Computed values

According to PET-OMAD-S (machine-learned potential), AlB5N3P3 (Cm) (remark: without LO-TO splitting) has a highest-frequency Γ mode without LO–TO splitting of 1029 1/cm.
Measurements on In3La (Pm-3m) find a band gap of 0 eV (a metal, no gap). At the WC level, In3La (Pm-3m) shows a theoretical bandgap of 0.0 eV.
According to AK13, C4H3OsO4P (Cc) (remark: doubtful) has an electron band mass of 6.39 m_e.
According to LDA, N2NaV (Fd-3m) has an electron band mass of 0.48 m_e.